## RbNaZnS2 [C2/c]
PBEsol results
calculated maximum bandgap in the neighbourhood of the Fermi energy: 2.322 eV
calculated electronic gap between occupied and empty levels: 2.322 eV

## barium hafnium arsenide (BaHfAs₂) [R-3m], (11-20) facet, film thickness 4.0 Å
PBEsol results
ionization potential (IP): 3.9 eV

## Sr2Sn, (001) film, about 10 Å thick
r2SCAN results
electron affinity (EA): 2.2 eV

## magnesium zinc oxide (Mg₅ZnO₆) [P-4m2], (110) facet, film thickness 4.0 Å
LDA results
ionization potential (IP): 4.7 eV

## intermetallic Zr₂PtPd [Pmn2₁]
LAK results
electronic DOS in a window of about ±0.4 eV centered on the Fermi energy: 0.709 states/eV per atom

## magnesium ruthenium cobalt silicide (MgRuCoSi) [F-43m], (110) facet, film thickness 12.3 Å
vdW-DF-cx results
electronic DOS in a window of about ±0.2 eV centered on the Fermi energy: 0.873 states/eV per atom

## intermetallic Ru₂PtGa₃ [P4/mmm]
HSE06 results
electronic DOS in a window of about ±0.4 eV centered on the Fermi energy: 0.266 states/eV per atom

## intermetallic Nb₅W₃ [Cmmm]
r2SCAN results
calculated density: 12.37 g/cm^3
avg. NN distance r_NN: 2.793 angstrom
cell length a: 9.174 angstrom
b lattice parameter: 9.211 angstrom
cell length c: 3.228 angstrom
average distance from Nb to its 8 nearest neighbors: 2.813 angstrom

## calcium palladium phosphide (CaPd₄P₂) [P4₂/mnm], (001) facet, film thickness 3.7 Å
MACE-MPA-0 (machine-learned potential) results
surface energy: 1.1 J/m²

## Br₂CuLi₄N [Immm]
HISS+SOC results
remark: doubtful
hole effective mass m_h* harmonically averaged over directions: 1.181 m_0

## Co5Rh2Ni [Cm]
HSE06 results
net magnetic moment μ: 1.5 μB per atom

## CdCl₂ (cadmium(II) chloride) [R-3m]
PBEsol+D3(BJ) results
calculated lowest direct band-gap energy E_dir: 3.575 eV
experimental value: band gap = 6.4 eV (single crystal, near-normal-incidence reflectance)

## tantalum vanadium oxide (Ta₂VO₆) [C2/m], F_O (next to 1 Ta), 1/24 substitution
HSE06 results
calculated maximum bandgap in the neighbourhood of the Fermi energy: 1.301 eV
calculated electronic gap between occupied and empty levels: 1.301 eV
net magnetic moment of the simulation cell (spin only): 13 Bohr magnetons
max. atomic spin moment m_s: 2.450 Bohr magnetons

## vacancy-ordered double perovskite cesium tin(IV) bromide(111) surface [Fm-3m], film thickness 12.5 Å
r2SCAN results
avg. NN distance r_NN: 2.893 angstrom
height difference between the highest and lowest nuclei in the film: 9.385 angstrom
minimum distance between any two atoms: 2.621 angstrom

## ordered Cd₀.₂Hg₀.₆Zn₀.₂S [Cm], Hg_S× (site 1 of 5), calculated in a cell of 30 atoms
MS-PBEl results
remark: doubtful
net magnetic moment of the simulation cell (spin only): 0.371 Bohr magnetons
max. atomic spin moment m_s: 0.044 Bohr magnetons

## titanium tantalum carbide (Ti₈Ta₂C₅) [P-1], Mo_Ti (site 2 of 4), 1/16 substitution
SOGGA results
electronic DOS in a window of about ±0.4 eV centered on the Fermi energy: 0.647 states/eV per atom

## Ca3Ni7SiGe [R3m]
optB86b-vdW results
electronic DOS in a window of about ±0.4 eV centered on the Fermi energy: 0.580 states/eV per atom

## GeSi₂Ta₃W₃ [P-62m]
WC results
electronic DOS in a window of about ±0.4 eV centered on the Fermi energy: 0.384 states/eV per atom

## 2H-molybdenum ditelluride, Ti_Mo, 1/8 substitution
r²SCAN+rVV10 results
cell length a: 3.568 angstrom
cell length c: 14.06 angstrom
doped-site bond distance d_avg, averaged over the 6 nearest neighbours: 2.718 angstrom
atomic volume change ΔΩ/Ω_0: 0.595 %

## LaOSe₂V [C2/m], Co_V (12-fold site), 1/6 substitution
HISS results
net magnetic moment of the simulation cell (spin only): 12.5 Bohr magnetons
max. atomic spin moment m_s: 2.643 Bohr magnetons

## KNaTeBr6 [P312], neutral Br interstitial, 27-atom cell
LDA results
calculated maximum bandgap in the neighbourhood of the Fermi energy: 1.074 eV
calculated electronic gap between occupied and empty levels: 0.407 eV

## Sc6Ru5Ag [Immm], (001) surface, 6.7 Å film
vdW-DF2 results
electronic DOS in a window of about ±0.2 eV centered on the Fermi energy: 0.938 states/eV per atom

## Br₄Cs₂I₂Sn(101) surface [I4/mmm], film thickness 12.8 Å
vdW-DF3-opt1 results
remark: doubtful: it includes the strain energy of another functional's geometry
surface energy: 0.1 J/m²

## lead tin sulfide (Pb₄SnS₅) [I4/m], (100) facet, film thickness 9.3 Å
PBEsol results
remark: doubtful: the cells may differ in a second way, such as a distortion that only some of them made, so their differences needn't come from the stated change
surface energy: 0.4 J/m²